Calculated properties

When Al$_{2}$O$_{2}$Se (space group I4/mmm) is calculated with DFT (LDA), the volume is 12 Å³ per atom.
We ran DFT-PBEsol on CuPt-ordered Ga$_{2}$PAs and found that its lowest optical phonon at the zone centre (negative if imaginary) is 68.46 cm⁻¹.
We ran DFT-PBEsol on TaMoCSi (space group R3m) and found that its volume is 13 Å³ per atom.
When beta-Hg$_{2}$MoO$_{4}$ (+1.6% uniaxial strain along [001]) is calculated with r2SCAN+rVV10, the calculated band gap is 2.1 eV.
When InCuO (space group Cmme) is calculated with DFT-PBEsol (remark: doubtful: it includes the strain energy of another functional's geometry), the energy of formation is -0.4 eV per atom.
When Sb2RuCoO6 (space group P4mm) (at 4 GPa) is calculated with rev-vdW-DF2, the lattice constant a is 3.726 Å, the lattice constant c is 8.331 Å, the density is 7.170 g/cm³, the mean distance to the nearest neighbour is 1.983 Å, the shortest distance from Co to its first shell of neighbours is 1.870 Å and the longest distance from Co to its first shell of neighbours is 1.896 Å.
When Na$_{2}$AgSn (space group P6$_{3}$/mmc) (on the lattice of Na2MgSn) is calculated with MACE-MPA-0 (machine-learned potential) (remark: without LO-TO splitting), the top optical phonon is 162 cm⁻¹.
We ran MACE-MPA-0 (machine-learned potential) on Mg$_{3}$SeTe$_{2}$ (space group P$\bar{3}$m1) and found that its lowest optical phonon at the zone centre (negative if imaginary) is 54.89 cm⁻¹.
When Ti4AlC2Sn (space group P-6m2) is calculated with LAK, the calculated band gap is 0.0 eV.
We ran DFT-PBEsol on TiNbRu$_{4}$ (space group F$\bar{4}$3m) and found that its density is 10.06 g/cm³, its mean distance to the nearest neighbour is 2.653 Å, its lattice constant a is 7.112 Å and its mean distance from the Ru site to its 6 nearest neighbours is 2.514 Å.
We ran DFT-PBEsol on InGaO$_{3}$ (space group Cm) (+1.2% biaxial strain in the (001) plane) and found that its longest distance from In to its first shell of neighbours is 2.205 Å and its strain normal to the (001) plane is -0.575 %.
When a sheet of ZrPtS$_{4}$ (-1% uniaxial strain in its plane, at right angles to a shortest lattice vector) is calculated with DFT-PBEsol, the electron affinity is 5.2 eV.
We ran DFT-PBE on IrCo$_{3}$ (space group P$\bar{6}$m2) (+1% biaxial strain in the (0001) plane) and found that its density of states within about 0.2 eV of the Fermi level is 1.235 states/eV per atom, its mean Fermi velocity is 2.635 10⁵ m/s, its spin polarisation near the Fermi level is -4.55 % and its largest spin moment on one atom is 1.746 μB.
We ran MACE-MPA-0 (machine-learned potential) on Sc$_{4}$GaN$_{5}$ (space group R$\bar{3}$m) and found that its lowest optical phonon at the zone centre (negative if imaginary) is 91.48 cm⁻¹.
When a sheet of PbSeO$_{3}$ is calculated with DFT (LDA), the electron affinity is 2.6 eV.
We ran EAM (force field) on CoAl (space group P2$_{1}$3) (+1.5% biaxial strain in the (111) plane) and found that its volume is 11 Å³ per atom.
When zinc-blende GaAs is calculated with GW (G0W0 from PBE), the calculated band gap is 0.6 eV. As measured, it has a band gap of 1.42 eV (zincblende, 297 K, earlier measurement quoted from literature).
When IrCu$_{3}$Al$_{8}$ (space group C222) (+3% biaxial strain in the (001) plane) is calculated with MACE-MPA-0 (machine-learned potential), the energy relative to the unstrained cell is 15.58 meV/atom and the mean in-plane stress, positive in tension is 5.070 GPa.
We ran MACE-MPA-0 (machine-learned potential) on WSi3O8 (space group C2) and found that its shear modulus (Hill average) is 14.02 GPa, its Young's modulus (Hill average) is 31.61 GPa, its Poisson's ratio (Hill average) is 0.128, its longitudinal speed of sound in a polycrystal is 3.232 km/s, its transverse speed of sound in a polycrystal is 2.111 km/s and its elastic Debye temperature is 265.7 K.
We ran DFT-PBEsol on AuIn$_{2}$ (space group C2/m) and found that its mean distance from the Au site to its 12 nearest neighbours is 3.071 Å.
When PbGe7 (space group P3m1) is calculated with DFT-r2SCAN, the density of states within about 0.2 eV of the Fermi level is 0.120 states/eV per atom.
We ran rev-vdW-DF2 on PbSe (space group Cmcm) and found that its density is 8.279 g/cm³, its mean distance to the nearest neighbour is 2.847 Å, its lattice constant a is 4.279 Å, its lattice constant b is 11.99 Å, its lattice constant c is 4.474 Å and its mean distance from the Se site to its 5 nearest neighbours is 3.046 Å. Measurements on PbSe (clausthalite, cubic, Fm-3m) find a density of 8.1 g/cm³ (single crystal).
When InGaAlSb$_{3}$ (space group P3m1) is calculated with MACE-MPA-0+D3(BJ) (machine-learned potential), the lowest optical phonon at the zone centre (negative if imaginary) is 34.69 cm⁻¹.
We ran DFT (LDA) on YScAlN$_{3}$ (space group P3m1) (-1.2% uniaxial strain along [1-100]) and found that its mean transverse strain is 0.315 %.
We ran HSE06@PBE on Bi$_{2}$O$_{2}$S (space group I4/mmm) and found that its calculated smallest direct gap is 2.312 eV.
When GeSi$_{2}$N$_{4}$ (space group Imma) is calculated with DFT-PBEsol, the mean electron mass is 0.32 electron masses.
When BaPbZr2O6 (space group Pmm2) (-3% biaxial strain in the (001) plane) is calculated with DFT-PBEsol, the volume is 14 Å³ per atom.
When Pb$_{2}$SnSe$_{3}$ (space group I4/mmm) (at 4 GPa) is calculated with DFT-PBEsol, the lattice constant a is 4.188 Å, the lattice constant c is 17.77 Å, the density is 8.205 g/cm³, the mean distance to the nearest neighbour is 2.931 Å, the shortest distance from Sn to its first shell of neighbours is 2.901 Å and the longest distance from Sn to its first shell of neighbours is 2.961 Å.
When FeNbSe$_{4}$ (space group Cm) (+1% biaxial strain in the (100) plane, other dimensions held) is calculated with DFT-r2SCAN (remark: doubtful: it includes the strain energy of another functional's geometry), the energy relative to the unstrained cell is -6.901 meV/atom.
When HgSnS$_{2}$ (space group P4/mmm) is calculated with MACE-MPA-0 (machine-learned potential), the bulk modulus is 53 GPa.
When TiMo3S4Se4 (space group Pmm2) (+2% biaxial strain in the (010) plane) is calculated with r2SCAN+rVV10, the longest distance from Mo to its first shell of neighbours is 2.539 Å and the strain normal to the (010) plane is -0.903 %.
We ran DFT-PBEsol on Sn$_{3}$Ge$_{3}$N$_{8}$ (space group Imm2) and found that its longitudinal speed of sound in a polycrystal is 7.070 km/s, its transverse speed of sound in a polycrystal is 4.069 km/s and its elastic Debye temperature is 594.1 K.